crystal  symmetry  case  method  result  experimental value
Hf$_{6}$Co$_{8}$Pd$_{7}$Ga$_{8}$  R3m  -  PBE  mean atomic volume 16 A^3/atom  -
Co$_{3}$Pd  Imm2  non-spin-polarized  PBEsol  mean atomic volume 11 A^3/atom  -
CdHgNi4O8  I-4m2  -  PET-OMat-S (machine-learned potential)  minimum optical phonon frequency ω$_{min}$ at the Γ point (imaginary modes negative) 85.24 cm⁻¹  -
Sn3Ge3Si4  Imm2  +3.6% biaxial strain in the (100) plane  PET-OMAD-S (machine-learned potential)  energy difference ΔE with respect to the unstrained lattice 23.56 meV per atom; average of the two in-plane principal stresses (tension taken as positive) 4.097 GPa  -
HfZrSiGe  Pm  -  PBE  density of states N(E) averaged over approximately E$_{F}$ ± 0.2 eV 0.272 states/eV per atom  -
Rh  Fm-3m  -  PBE  mean atomic volume 14 A^3/atom  volume 13.75 Å³/atom (diffraction)
SrAgAs  P63/mmc  -  MACE-MPA-0 (machine-learned potential)  incompressibility 48 GPa  -
W2CSi  R-3m  at 3 GPa  r2SCAN  lattice constant a 2.889 Å; unit-cell parameter c 20.68 Å; theoretical density 13.59 g/cm3; mean nearest-neighbor separation 2.274 Å; shortest Si–neighbor distance in the first coordination shell 2.695 Å; maximum first-shell bond length around silicon 2.889 Å  -